Calculated properties

Task: estimate the SevenNet-l3i5 (machine-learned potential) result for Bi1 Ga1 Ni2 [Pmc21, No. 26].
Answer: energy of formation -0.10 eV per atom

Task: estimate the LDA result for the (110) surface of C1 N1 V2 [P4/mmm, No. 123] (6.2 Å slab).
Answer: work function 4.42 eV

Q: What does rev-vdW-DF2 give for the (010) surface of Ge2 Ni1 Pd1 [P21/m, No. 11] (5.2 Å slab) (remark: doubtful: it includes the strain energy of another functional's geometry)?
A: The surface energy is 1.47 J/m².

Q: What does r2SCAN give for indium oxide [Pbcn, No. 60]?
A: The lattice constant a is 7.974 Å, the lattice constant b is 5.516 Å and the lattice constant c is 5.611 Å.
In experiments on it, a = 7.929, b = 5.482, c = 5.59 Å (powder, on the paper's own axes).

Q: What does SevenNet-l3i5 (machine-learned potential) give for the (100) surface of Br1 Cl1 Ti1 [P4/nmm, No. 129] (6.9 Å slab)?
A: The surface energy is -0.07 J/m².

Q: What does LDA give for wurtzite cadmium oxide [P63mc, No. 186]?
A: The lattice constant a is 3.585 Å, the lattice constant c is 5.561 Å, the density is 6.891 g/cm³, the mean distance to the nearest neighbour is 2.154 Å and the shortest distance between two atoms is 2.154 Å.
As measured, CdO (rock-salt, Fm-3m) has a density of 8.15 g/cm³.

Task: estimate the PBEsol result for an iron dopant on a molybdenum site (Fe_Mo) in ordered W0.5Mo0.5S2 [P-6m2, No. 187] (+2% (0001) epitaxial strain, dopant fraction 1/4) (remark: doubtful).
Answer: net spin moment of the cell 2.062 μB and largest spin moment on one atom 2.008 μB

Q: What does SevenNet-0 (machine-learned potential) give for Ce2 Cu5 Ni5 [Amm2, No. 38]?
A: The volume is 14.3 Å³ per atom.

Task: estimate the PBE0@PBE result for a 2D slab of ordered W0.5Mo0.5Te2 [C2/m, No. 12] (thickness of 2 layers).
Answer: ionization potential 5.20 eV

Task: estimate the PBEsol result for the (100) surface of Ge2 Si2 Ta1 W1 [C2/m, No. 12] (12.3 Å slab).
Answer: density of states within about 0.2 eV of the Fermi level 0.568 states/eV per atom

Task: estimate the optB86b-vdW result for a neutral silicon-on-germanium antisite defect (Si_Ge) (site 1 of 2) in ordered Ge0.5Si0.5O2 [Cc, No. 9] (24-atom supercell, elemental reference states) (remark: doubtful: it includes the strain energy of another functional's geometry).
Answer: defect formation energy -3.54 eV

Q: What does LDA give for a sheet of In2GaSeS3 [P3m1] (1 layer)?
A: The density of states within about 0.2 eV of the Fermi level is 0.418 states/eV per atom.

Q: What does HSEsol give for Ge1 Sb2 Se2 Te2 [R3m, No. 160]?
A: The calculated smallest direct gap is 0.669 eV.

Task: estimate the PBEsol result for Ba substituting for La in La2O3 [C2/m] (under -4.5% of biaxial strain in the (11-20) plane, 16.7% Ba).
Answer: lattice constant a 6.459 Å, lattice constant b 4.277 Å, lattice constant c 5.764 Å, mean distance from the doped site to its 7 nearest neighbours 2.678 Å and change in volume per atom 4.304 %

Q: What does PBEsol give for Al1 Br1 N2 Sn1 [I-4m2, No. 119] (remark: without LO-TO splitting)?
A: The top optical phonon is 826 cm⁻¹.

Task: estimate the vdW-DF result for rock-salt tin telluride.
Answer: bulk modulus 35 GPa
Measurements on it find a bulk modulus of 45.7 GPa (cubic, single crystal, 80 K, from single-crystal elastic constants).